DFT results

GeSiO4 (C2) | SevenNet-l3i5 (machine-learned potential) | atomic volume: 16.4 A^3/atom
spinel MnFe2O4 (Fd-3m) | PBEsol | atomic volume: 10.4 A^3/atom; vs experimental value: volume 10.96 Å³/atom (diffraction)
LiICl2 (R-3m) | PBE+D3(BJ) | atomic volume: 31.0 A^3/atom
c-BAs | PBE | atomic volume: 14.0 A^3/atom; vs experimental value: volume 13.63 Å³/atom (diffraction)
Ru2IrNi (P2/m) | PBEsol | atomic volume: 12.9 A^3/atom
GaAl4P5 (Cm), +1% biaxial strain in the (001) plane | GFN1-xTB (tight binding) | atomic volume: 21.9 A^3/atom
ZnZrCSe (P3m1) | PET-OMAD-S+D3(BJ) (machine-learned potential) | atomic volume: 17.4 A^3/atom
TaNbP2 (Pmm2), -1% uniaxial strain along [010] | MACE-MPA-0 (machine-learned potential) | atomic volume: 15.4 A^3/atom
Ru2PtAg (P3m1) | r2SCAN | atomic volume: 14.9 A^3/atom
Hf4ZrNbN6 (P3m1), (0001) in-plane biaxial strain of +3% | r2SCAN | atomic volume: 11.8 A^3/atom
Mg3ZnO4 (C2/m), ordered C2/m structure with 42% unlike-atom pairs | PBEsol | atomic volume: 9.4 A^3/atom
CsBaClBr2 (P4/mmm) | PBE | atomic volume: 48.5 A^3/atom
tetragonal K2SnBr6 (P4/mnc) | MACE-MPA-0 (machine-learned potential) | atomic volume: 36.3 A^3/atom
CuP2BiSe6 (P-31c), +0.75% uniaxial strain along [11-20] | PBE+D3(BJ) | atomic volume: 23.9 A^3/atom; vs experimental value: unstrained CuP2BiSe6 (P-31c): volume 24.57 Å³/atom (293 K, diffraction)
Cu2ZrP2 (P-3m1), +2.4% [0001] uniaxial strain | PBEsol | atomic volume: 15.1 A^3/atom
ZrW3TiC5 (R3m), at a pressure of 6 GPa | SevenNet-l3i5 (machine-learned potential) | atomic volume: 10.7 A^3/atom
Mg4ZnCdO6 (Pm), (001) in-plane biaxial strain of -1% | r2SCAN | atomic volume: 9.9 A^3/atom
Al3PAsSb (P3m1) | SevenNet-l3i5 (machine-learned potential) | atomic volume: 24.6 A^3/atom
Ga2SeTe2 (R-3m) | PBE+D3(BJ) | atomic volume: 24.3 A^3/atom
ZrTe5 (Cmcm) | PBE+D3(BJ) | atomic volume: 32.2 A^3/atom
MgZn2Te3 (Imm2) | PBE+D3 | atomic volume: 30.2 A^3/atom
Pb4SeTe3 (P4/mmm) | PBE | atomic volume: 34.0 A^3/atom
In2AsSb (P-4m2), (100) in-plane biaxial strain of -1.5% | PBE | atomic volume: 32.4 A^3/atom
Ta2Al3C4 (P63/mmc), +2% uniaxial strain along [1-100] | r2SCAN | atomic volume: 11.2 A^3/atom